[GGA-PBEsol] CsCl-type NiMn (110) surface, 12.2 Å thick layer: total magnetic moment per atom = 2.16 μB per atom
[PBE+rVV10L] CoPd intermetallic (P-3m1, no. 164): total magnetic moment per atom = 1.04 μB per atom; vs expt.: CoPd (alloy, Fm-3m): saturation moment per atom = 1.165 μB (magnetic induction)
[GGA-PBEsol] vanadium niobium oxide (VNbO4) (Imm2, no. 44): total magnetic moment per atom = 0.33 μB per atom
[LDA] MnPSe3 (C2/m, no. 12), 2D form, 2L: total magnetic moment per atom = 0.93 μB per atom
[rev-vdW-DF2] O1-CoO2 (P-3m1), sheet, 2 layers: total magnetic moment per atom = 0.28 μB per atom
[SCAN] Mo3W3CoIr (R3): total magnetic moment per atom = 0.33 μB per atom
[AM05] alpha-Sr2VO4 (I4/mmm, no. 139): total magnetic moment per atom = 0.12 μB per atom
[LDA] fcc Co: total magnetic moment per atom = 1.63 μB per atom; vs expt.: saturation moment per atom = 1.753 μB (fcc, 0 K)